Calculated properties

Calculations on pseudo-hollandite TlCr₅Se₈ with RPBE yield a volume per atom of 23 Å3/atom. In experiments on TlCr5Se8 (C2/m), the volume is 20.76 Å³/atom (diffraction).
With HSE06, we obtain for cesium manganese tribromide in P6₃/mmc, no. 194 a computed band-gap energy of 4.8 eV.
With BLYP, we obtain for PbCrO4 in P21/c an E_form of -1.8 eV per atom. Experimentally, it has a formation enthalpy of -930.9 kJ/mol (298.15 K).
Calculations on c-boron nitride (structure from r2SCAN relaxation) with AFQMC (remark: in a supercell of 8 atoms, carried to the infinite crystal by the RPA) yield a volume per atom of 6 Å3/atom. In the lab, it shows a volume of 5.91 Å³/atom (diffraction).
Calculations on tetragonal dimanganese boride with vdW-DF2 yield a spin moment per Mn atom of 1.44 μ_B and a spin moment per B atom of 0.00 μ_B.
With HSE06+D3, we obtain for wurtzite-stannite Li₂CdGeS₄ a computed band-gap energy of 3.6 eV. Experimentally, it has a band gap of 3.1 eV (powder, diffuse reflectance).
Calculations on the Co-Ga compound CoGa₃ in P4₂/mnm, no. 136 with PET-OMATPES (a learned potential that was trained on r2SCAN), at its own relaxed structure and not DFT's yield a volume per atom of 15 Å3/atom. In experiments on it, the volume is 15.33 Å³/atom (diffraction).
Calculations on rhombohedral tetracesium lead hexabromide with r²SCAN (remark: the highest polar mode's) yield an ωTO(Γ) of 103 1/cm.
Calculations on cesium nitrate-II with r²SCAN yield an a-axis lattice constant of 10.881 Å and a cell length c of 7.709 Å. In experiments on it, a = 10.902, c = 7.74 Å (diffraction).
With BLYP, we obtain for hcp holmium (remark: 4f moments left out) a net magnetic moment μ of 0.0 μB per atom. In the lab, Ho (P63/mmc) shows a saturation moment per atom of 10.34 μB (extrapolated to 0 K).
Calculations on NaInTe2 in I4/mcm (on the r2SCAN+rVV10 structure) with GLLB-SC yield a computed band-gap energy of 1.4 eV.
Calculations on bismuth telluride chloride in P6₃mc, no. 186 with PBE0 yield a computed minimum direct band gap of 2.80 eV. When it is measured, the band gap is 0.77 eV (an absorption edge that doping may raise slightly, at 5 K, by infrared transmission, on thin flakes).